* InAuSb2 [P3m1], (11-20) surface, 4.3 Å film: DFT-PBEsol surface energy per unit area 0.40 J/m2
* beta1-Ni3Si, Si-site Ga (GaSi), 1 in 8: PET-OMat-S (machine-learned potential) ΔE_sub 0.59 eV
* α-quartz GeO2 [P3_221, no. 154], (0001) facet, 7.7 Å film: RPBE electron affinity (EA) 5.64 eV
* ordered Sn0.25Si0.25Ge0.5 [R3m, no. 160]: SCAN average DOS within approximately ±0.4 eV of the Fermi level 0.056 states/eV per atom
* inverse spinel Mg2SnO4 [Imma, no. 74], Sn-site In (InSn), 1 in 4: DFT-PBE lattice constant a 6.115 Å, lattice parameter b 6.318 Å, c-axis length 8.717 Å, average nearest-neighbor distance at the 6-coordinate dopant site 2.178 Å, ΔV/V (per-atom volumes) 0.627 %
* CoNiB [Fmmm, no. 69], (110) facet, 7.2 Å film: DFT-PBE surface energy per unit area 2.46 J/m2
* ZrTaNbVC4 [R3m, no. 160]: DFT-PBEsol average DOS within approximately ±0.4 eV of the Fermi level 0.374 states/eV per atom
* MgZn5O6 [C2, no. 5]: DFT-PBE formation energy -1.59 eV atom⁻¹
* HfSe2 [P2_1/c, no. 14], (001) facet, 13.2 Å film: DFT-PBEsol electron affinity (EA) 4.46 eV
* ordered In0.5Ga0.5As0.25Sb0.75 [R3m, no. 160], In-site Si (SiIn) (site 2 of 2), 1 in 8: DFT-r2SCAN lattice constant a 4.409 Å, c-axis length 43.06 Å, average nearest-neighbor distance at the 4-coordinate dopant site 2.633 Å, ΔV/V (per-atom volumes) -0.906 %
* Ni4AuCuSn2 [R-3m, no. 166], Ni-site Al (AlNi) (next to 3 Au, 1 Cu, 6 Ni and 4 Sn), 1 in 16: DFT-PBEsol ΔE_sub 0.23 eV
* sillimanite (Al2SiO5) [Pnma, no. 62], neutral O vacancy (VO) (next to 1 Al and 1 Si), 32-atom cell: HSE06+D3(BJ) calculated largest Eg near the Fermi energy 6.020 eV, calculated E_LUMO − E_HOMO 6.020 eV [experimental value: undoped Al2SiO5 (Pnma): band gap = 9.1 eV (single crystal, XPS valence edge plus core-level electron energy loss onset)]
* SrSi2 [P4332], (001) surface, 4.9 Å film: BLYP+D3(BJ) (remark: doubtful: it includes the strain energy of another functional's geometry) surface energy per unit area 1.17 J/m2
* hexagonal La2O3 [P-3m1, no. 164], (0001) facet, 18.5 Å film: DFT (LDA) valence band maximum below the vacuum level 5.92 eV
* Ba2ZnTeO6 [Fm-3m, no. 225]: revTPSS volume per atom 13.7 Å^3/atom
* AuAlTe2 [P3m1, no. 156], (11-20) facet, 8.8 Å film: DFT-r2SCAN electron affinity (EA) 4.04 eV
* MgSiO3 [C2/m], F substituting for O (site 2 of 3), 1 in 18: SevenNet-0+D3(BJ) (machine-learned potential) ΔE_sub 1.84 eV
* SiGe2S6 [C2, no. 5]: PET-OMAD-S+D3(BJ) (machine-learned potential) B0 36 GPa
* ordered Hf0.5Zr0.5GeO4 [I-4, no. 82], neutral Ge vacancy (VGe) (site 2 of 2), 24-atom cell, from the pure elements: DFT-PBE formation energy 10.49 eV
* K6BiSbS8 [Cm, no. 8]: PBE0 calculated energy band gap 2.99 eV
* Li2TiSiO5 [P4/nmm]: DFT (LDA) (remark: doubtful: it includes the strain energy of another functional's geometry) formation energy -3.06 eV atom⁻¹
* ordered W0.75Mo0.25Se2 [Imm2, no. 44], neutral Se vacancy (VSe) (site 4 of 4), 24-atom cell: rVV10 calculated largest Eg near the Fermi energy 0.336 eV, calculated E_LUMO − E_HOMO 0.336 eV
* Mg3H2Cl4, (100)-oriented film, about 7 Å thick (on the ordered crystal's own axes), with Br for the outermost Cl: PBE+D3(BJ) valence band maximum below the vacuum level 7.32 eV
* WNbO4 [Cmmm], (010) surface, 7.0 Å film: DFT-PBEsol WF 5.26 eV
* BiSbSe3 [R3m, no. 160], two-dimensional crystal, 2 layers: HSE06+D3(BJ) calculated energy band gap 0.68 eV
* ordered Ge0.75Si0.25O2 [Cmmm, no. 65], Ge-site Bi (BiGe) (site 1 of 2), 1 in 6: rSCAN (remark: doubtful) cell spin magnetic moment 0.348 Bohr magnetons, largest local magnetic moment (spin contribution) 0.082 Bohr magnetons
* CSi3 [P-4m2], neutral Si vacancy (next to 2 C), 32-atom cell, Si-rich: DFT-PBEsol formation energy 0.75 eV
* PdTe2 [Pa-3, no. 205], (001) facet, 13.5 Å film: DFT-PBE avg. NN distance rNN 2.738 Å, film thickness (nucleus to nucleus) 11.90 Å, shortest interatomic contact 2.725 Å
* CoCu3 [P4/mmm, no. 123], (110) facet, 7.0 Å film: DFT-PBEsol net magnetization 0.43 μ_B/atom
* TiTa2Si6 [C222, no. 21], (001) facet, 6.6 Å film: WC WF 4.07 eV
* GeBi2Te4 [R-3m, no. 166], two-dimensional crystal, 2 layers: DFT (LDA) hole effective mass mh* harmonically averaged over directions 0.316 mₑ
* In3Al3P3Sb2As [Pmm2, no. 25]: DFT-PBE average DOS within approximately ±0.4 eV of the Fermi level 0.044 states/eV per atom, shear modulus (VRH average) 30.15 GPa, E_VRH 76.56 GPa, ω_max(Γ) of the simulation cell 390.0 cm⁻¹, mixing enthalpy with respect to Pmm2 InAlPAs and Pmm2 InAlPSb 10.70 meV per atom, Poisson's ratio νH in the Hill approximation 0.270